formula	symmetry	system	theory	remark	result	lab value
tetragonal PbO	-	-2% uniaxial strain along [100]	rVV10	-	hole conductivity effective mass (directional harmonic mean) 1.968 mₑ; strain energy 0.091 meV atom⁻¹; axial stress under uniaxial loading (tensile positive) -0.078 GPa	-
VMnIrNi	Pmmm, No. 47	-	WC	doubtful	cell volume per atom 12.1 Å³ per atom	-
Mg$_{5}$ZnS$_{4}$Te$_{2}$	P3m1, No. 156	-	PBEsol	-	G$_{Hill}$ 13.82 GPa; Hill Young's modulus E$_{H}$ 37.96 GPa; C$_{11}$ 71.74 GPa; C$_{12}$ 39.44 GPa; C$_{13}$ 36.97 GPa	-
Li$_{3}$NbO$_{4}$	P2/c, No. 13	-	HSE06	-	computed electronic band gap 5.58 eV	-
U$_{2}$RuGa$_{8}$	P4/mmm, No. 123	+2.4% uniaxial strain along [001], other dimensions held	PBEsol+SOC	not the ground state; doubtful	net magnetization 0.24 μB/atom	-
MgHgGe$_{2}$As$_{4}$	I$\bar{4}$, No. 82	-	GAM	-	C$_{44}$ 34.43 GPa; Poisson's ratio (Voigt–Reuss–Hill average) 0.251; polycrystalline longitudinal sound velocity 3.913 km s⁻¹; transverse wave speed c$_{T}$ in a polycrystalline solid 2.257 km s⁻¹; θ$_{D}$ from the mean sound velocity 248.7 K	-
YbIn$_{2}$O$_{4}$	C2/m, No. 12	-	r²SCAN	-	electron effective mass 0.26 mₑ	-
Co2NiSi2	R3m	-	PET-OMat-S (machine-learned potential)	-	cell volume per atom 10.9 Å³ per atom	-
UNiSn$_{5}$	P4/mmm, No. 123	-	PET-OMat-S (machine-learned potential)	without LO-TO splitting	ω$_{max}$(Γ) 151 cm⁻¹	-
Ni$_{4}$In$_{5}$	I4/mmm, No. 139	-	MACE-MPA-0 (machine-learned potential)	without LO-TO splitting	ω$_{max}$(Γ) 182 cm⁻¹	-
BaYSi$_{4}$	P6/mmm, No. 191	-	OFR2	doubtful: it includes the strain energy of another functional's geometry	formation energy from the elements -0.48 eV atom⁻¹	-
HgBe$_{2}$Te$_{3}$	Imm2, No. 44	-	HSE06	-	computed electronic band gap 1.95 eV	-
pyrochlore PbSnO$_{3}$	-	at 4 GPa	r2SCAN+SOC	-	cell volume per atom 14.6 Å³ per atom	PbSnO3 (Fd-3m) at ambient pressure: volume 15.39 Å³/atom (diffraction)
K2CdGeSe4	I-4	-	r²SCAN	-	electron effective mass 0.31 mₑ	-
InB3N2As2	Pmm2	-	HSE06+D3	-	computed direct gap E$_{g}$,dir 0.587 eV	-
Zr$_{5}$SSe$_{8}$Te	P3m1, No. 156	-	r2SCAN+D3(BJ)	-	D$_{calc}$ 5.367 g/cm³; average nearest-neighbour interatomic distance 2.686 Å; unit-cell edge length a 3.790 Å; c 31.03 Å; avg. NN distance at the Zr site (6 neighbors) 2.698 Å	-
Ta$_{4}$InSnC$_{2}$	P$\bar{6}$m2, No. 187	-	HSEsol	-	computed electronic band gap 0.00 eV	-
InSeBr	P3m1, No. 156	-	OFR2	doubtful: it includes the strain energy of another functional's geometry	formation energy from the elements -0.84 eV atom⁻¹	-
Zr3S2Se2Te2	P-3m1	+2% biaxial strain in the (0001) plane, other dimensions held	HSEsol	-	computed direct gap E$_{g}$,dir 0.823 eV	-
CmCl3	P63/m	+1.2% shear strain between [11-20] and [1-100]	HSE06+BSE	doubtful	binding energy E$_{bind}$ of the lowest momentum-direct exciton 1.016 eV; optical gap (lowest bright exciton) 4.867 eV; refractive index at λ = 589 nm from the Bethe–Salpeter equation 2.017	-
CuAlBr$_{4}$	I$\bar{4}$, No. 82	-	HSE06	-	computed electronic band gap 4.18 eV	CuAlBr4 (P-42c): optical gap 4.39 eV (powder, diffuse reflectance onset)
Ta$_{2}$TiBi	Cmcm, No. 63	-	PBEsol	-	near-Fermi-level density of states (DOS, window half-width ≈ 0.2 eV) 0.821 states/eV per atom	-
CSe$_{2}$	Cmce, No. 64	-	HSE06+D3	-	cell volume per atom 32.9 Å³ per atom	-
L12 TiPt$_{3}$	-	-	HSE06	-	average band velocity magnitude at E$_{F}$ 3.543 10⁵ m/s	-
Nb2CrFe3	P63/mmc	+1.2% uniaxial strain along [0001]	PBEsol	-	near-Fermi-level density of states (DOS, window half-width ≈ 0.4 eV) 1.351 states/eV per atom; near-E$_{F}$ spin polarization -11.59 %; largest local spin magnetic moment μ$_{spin}$ 0.778 μB; strain energy 1.607 meV atom⁻¹; axial stress under uniaxial loading (tensile positive) 3.370 GPa	-
ordered MnIn$_{0.5}$Al$_{0.5}$	P4/mmm, No. 123	-	HSE03	-	computed electronic band gap 0.00 eV	-
CrCo$_{5}$	Cmmm, No. 65	on the lattice of CrRh5	PBEsol	-	average nearest-neighbour interatomic distance 2.572 Å; avg. NN distance at the Co site (12 neighbors) 2.652 Å	-
Fe$_{2}$NiAlC	P4/mmm, No. 123	-	HSE06	-	net magnetization 0.99 μB/atom	-
B2 NiAl	Pm-3m	-	optB88-vdW	doubtful: it includes the strain energy of another functional's geometry	formation energy from the elements -0.66 eV atom⁻¹	formation enthalpy -117 kJ/mol
Sc$_{3}$AsS$_{3}$	P2$_{1}$/m, No. 11	-	PET-MAD-S 1.6 (machine-learned potential)	-	G$_{Hill}$ 41.50 GPa; Hill Young's modulus E$_{H}$ 105.9 GPa; Poisson's ratio (Voigt–Reuss–Hill average) 0.276; polycrystalline longitudinal sound velocity 6.182 km s⁻¹; transverse wave speed c$_{T}$ in a polycrystalline solid 3.437 km s⁻¹; θ$_{D}$ from the mean sound velocity 415.3 K	-
RuCuAl$_{4}$	P4/mmm, No. 123	+1.5% biaxial strain in the (001) plane	LDA	-	cell volume per atom 16.1 Å³ per atom	-
SiCl$_{4}$	I$\bar{4}$3m, No. 217	on the lattice of SiBr4	HSE06+D3	-	computed electronic band gap 7.25 eV	-